Calculated properties

CuAlSSe (I212121)
functional: HSE
calculated bandgap energy: 2.7 eV

C10HgMn2O10 (P-1), at 4.5 GPa
functional: HSE
calculated bandgap energy: 3.8 eV

ScSeF (Pmmn)
functional: GW (G0W0 from HSE06)
calculated bandgap energy: 2.9 eV

Sr3Sb2P (P-62m)
functional: HSE
calculated bandgap energy: 0.5 eV

LiGaS2 (Amm2)
functional: PBE0
calculated bandgap energy: 1.9 eV
measured: LiGaS2 (Pna21): optical gap 4.02 eV (at 80 K, from a Tauc plot of absorption, on a single crystal)

B4N3P (Amm2)
functional: GGA-PBEsol
calculated bandgap energy: 0.2 eV

octahydridosilsesquioxane (Si2O3H2) (R-3)
functional: HSE06+D3
calculated bandgap energy: 8.2 eV

Sb2AsTe (C2/m), +3% shear strain between [010] and [100]
functional: r²SCAN
calculated bandgap energy: 0.0 eV

Ru2Ir3Co (Amm2)
functional: rSCAN
calculated bandgap energy: 0.0 eV

NaAuCl4 (C2/c)
functional: TPSSh
calculated bandgap energy: 2.6 eV

MnPt7 (Cmmm), -0.75% biaxial strain in the (001) plane
functional: mBEEF
calculated bandgap energy: 0.0 eV

1T-ZrTe2 (P-3m1), +1% uniaxial strain along [11-20]
functional: r²SCAN+D3(BJ)
calculated bandgap energy: 0.0 eV

WCo3 (Pm-3n), spins ferromagnetic
functional: v2-sregTM
calculated bandgap energy: 0.0 eV

Mo2IrO6 (P-3m1), at 5 GPa
functional: HSE
remark: not the ground state
calculated bandgap energy: 0.0 eV

CdI2-type NiO2
functional: HSE06+D3
remark: doubtful: the k-points may have missed a band edge, or a crossing of bands
calculated bandgap energy: 2.7 eV

BiAsTe3 (R3m)
functional: HISS+SOC
calculated bandgap energy: 0.2 eV

Ba2LuInAu2Te6 (C2/m)
functional: HISS+SOC
calculated bandgap energy: 0.4 eV

PbCuSbTe3 (P21/m), on the lattice of BaCuSbTe3
functional: WC
calculated bandgap energy: 0.4 eV

Ga2CrTeO8 (Cmmm), +1.2% biaxial strain in the (001) plane
functional: PBEsol+DMFT
calculated bandgap energy: 0.3 eV

K2CeAg2S4 (C2/m)
functional: GGA-PBEsol
calculated bandgap energy: 0.4 eV

FeIr2Ga3 (P4/mmm)
functional: WC
calculated bandgap energy: 0.0 eV

InAl2C (P63/mmc), at 4 GPa
functional: r²SCAN
calculated bandgap energy: 0.0 eV

C6H18BGaO (P21/c), at 2 GPa
functional: revPBE0
calculated bandgap energy: 8.1 eV

TiRuRhAl (F-43m), -2.4% biaxial strain in the (110) plane
functional: HSE
remark: doubtful
calculated bandgap energy: 0.3 eV

GaSeBr7 (Pc), -1% uniaxial strain along [100]
functional: PBEsol0
calculated bandgap energy: 3.8 eV

Fe4Co5 (I4/mmm)
functional: r²SCAN
calculated bandgap energy: 0.0 eV

GeC (P-4m2), on the lattice of SiC
functional: HSEsol
calculated bandgap energy: 0.0 eV

Cu2C2N2TeSe (P3m1)
functional: HSE
calculated bandgap energy: 2.3 eV

Pt3AuZn4 (P4/mmm)
functional: SCAN+rVV10
calculated bandgap energy: 0.0 eV

Ti3SnO8 (P2), +1.5% uniaxial strain along [100]
functional: r²SCAN
calculated bandgap energy: 2.8 eV

ZrTiSe6 (P-1)
functional: HSE06+D3(BJ)
calculated bandgap energy: 0.5 eV

RbTiPO5 (Pna21)
functional: r²SCAN
calculated bandgap energy: 3.5 eV
measured: optical gap 3.44 eV (along a, polarized transmission)